Volume: calculated and measured

K2Co(CO3)2·4H2O (P21/c). Calculations give 9.93 Å³/atom with r2SCAN+U+rVV10. Experiment gives 10.35 Å³/atom (diffraction).

fluorite-type PtGa2 (Fm-3m). Calculations give 17.23 Å³/atom with r2SCAN+rVV10, 16.93 Å³/atom with LDA, 17.52 Å³/atom with HSE06, 17.42 Å³/atom with r2SCAN, 17.61 Å³/atom with TPSS, 17.28 Å³/atom with PET-OMAD-S (machine-learned potential), 18.8 Å³/atom with rVV10 and 18.1 Å³/atom with PBE. Measurements give 17.21 Å³/atom (diffraction).

C5H6MnN2O6 (P21/c). Calculations give 9.49 Å³/atom with r2SCAN+U+rVV10. Experiment gives 9.85 Å³/atom (293 K, diffraction).

Ba2Mn2Sb2O (P63/mmc). Calculations give 29.13 Å³/atom with PET-OMat-S (machine-learned potential), 27.11 Å³/atom with r2SCAN+rVV10, 26.23 Å³/atom with PBEsol, 28.93 Å³/atom with MACE-MPA-0 (machine-learned potential), 27.35 Å³/atom with PBE and 27.6 Å³/atom with r2SCAN. In the lab it is 27.50 Å³/atom (diffraction).

Ca2BN2Cl (Pnma). Calculations give 17.3 Å³/atom with PET-OMat-S (machine-learned potential), 16.59 Å³/atom with PBEsol and 16.95 Å³/atom with r2SCAN. Measurements give 16.94 Å³/atom (diffraction).

K7CaY2B15O30 (R32). Calculations give 13.86 Å³/atom with r2SCAN. Measurements give 13.71 Å³/atom (296 K, diffraction).

C6H12K2MnN8O16 (P-1). Calculations give 10.24 Å³/atom with r2SCAN+U+rVV10. In the lab it is 10.67 Å³/atom (163 K, diffraction).

C4H16N2O8S2Zn (C2/m). Calculations give 9.11 Å³/atom with r2SCAN+rVV10. Measurements give 9.70 Å³/atom (223 K, diffraction).

C4H32Ca3O26P2 (P-1). Calculations give 8.61 Å³/atom with r2SCAN+rVV10. Measurements give 8.93 Å³/atom (150 K, diffraction).

BaBe2(BO3)F3 (P63). Calculations give 11.51 Å³/atom with r2SCAN+rVV10 and 11.76 Å³/atom with r2SCAN. Measurements give 11.75 Å³/atom (153 K, diffraction).

SbCNS3F6 (P-1). Calculations give 15.56 Å³/atom with r2SCAN+rVV10. Measurements give 16.53 Å³/atom (173 K, diffraction).

C6H8N2O2S (P-1). Calculations give 9.22 Å³/atom with r2SCAN+rVV10. In the lab it is 9.99 Å³/atom (293 K, diffraction).

C10H24BrN2NaO5 (C2). Calculations give 8.39 Å³/atom with r2SCAN+rVV10. In the lab it is 8.89 Å³/atom (293 K, diffraction).

W3O7(PO4) (P212121). Calculations give 13.77 Å³/atom with r2SCAN+U and 13.82 Å³/atom with r2SCAN. In the lab it is 13.63 Å³/atom (diffraction).

Ba3Al3As5 (R-3c). Calculations give 29.12 Å³/atom with r2SCAN+rVV10. In the lab it is 29.11 Å³/atom (200 K, diffraction).

EuBiW2O9 (Pnma). Calculations give 14.32 Å³/atom with optB88-vdW, 13.89 Å³/atom with r2SCAN+rVV10, 13.95 Å³/atom with PBEsol, 14.09 Å³/atom with r2SCAN, 14.11 Å³/atom with HSE06, 14.1 Å³/atom with PBE0, 15.07 Å³/atom with revPBE and 14.6 Å³/atom with PBE. Experiment gives 13.99 Å³/atom (293 K, diffraction).